Simulation summary

compound	space group	case	method	volume per atom [A^3/atom]	lab value
HgZn2SeTe2	P3m1, #156	-	Stillinger-Weber (force field)	27.9	-
Fr2MnI2Cl4	I4/mmm, #139	+1% biaxial strain in the (001) plane	GGA-PBEsol	32.6	-
MoSi2-type Ti2Pd	-	-3% biaxial strain in the (100) plane	r²SCAN+D3(BJ)	15.1	unstrained Ti2Pd (I4/mmm): volume = 16.00 Å³/atom (diffraction)
TiCdGa2	P4/mmm, #123	-	GGA-PBEsol	16.3	-
TiRh2Al3	P4/mmm, #123	-	PET-OMat-S (machine-learned potential)	14.5	-
NbNi2Si2	Fmmm, #69	-	HISS	12.5	-
ZrPt2Se3Te3	P3m1, #156	-	r²SCAN+D3(BJ)	24.4	-
NbZr3C2N2	Cmmm, #65	-	r²SCAN+SOC	12.1	-
ordered Mg0.5Zn1.5Ag	P6/mmm, #191	-	OFR2	16.8	-
Hf3ZrN4	P4/mmm	-	SCAN	11.5	-
Sn2PtS4Se2	C2/m, #12	+1% biaxial strain in the (100) plane	rVV10	23.5	-
Ti6InBi	P-6m2, #187	-	HSE03	18.1	-
KCaCoH6	F-43m, #216	-	GGA-PBEsol	10.6	-
Cs2Cd2SnTe4	C2/m, #12	-1% uniaxial strain along [100]	DFT-LDA	34.4	-
Mg3Cd3Se5Te	P3m1, #156	-0.8% uniaxial strain along [0001]	GGA-PBEsol	28.0	-
chalcopyrite CuInS2	-	+3% biaxial strain in the (001) plane	vdW-DF-cx	21.8	unstrained CuInS2 (I-42d): volume = 21.04 Å³/atom (diffraction)
Ti2PdNiZn2In2	P-4m2, #115	-	BEEF-vdW	16.4	-
Al2S3	C2/m	-3% biaxial strain in the (001) plane	rVV10	21.7	-
TaNiAs	P6_3/mmc, #194	-	PET-OMat-S (machine-learned potential)	14.8	-
RhCu2Ga	P4/mmm	-	PET-MAD-S 1.6 (machine-learned potential)	12.6	-
TiCu4	I4/m	-	HSE06 hybrid DFT	12.6	-
CaZrBi2	C2/m	-	PET-OMAD-S (machine-learned potential)	28.9	-
V3B4	Immm, #71	-	PET-OMat-S (machine-learned potential)	8.6	volume = 8.62 Å³/atom (295 K, diffraction)
TaFeCoPb	F-43m, #216	-	GGA-PBEsol	14.7	-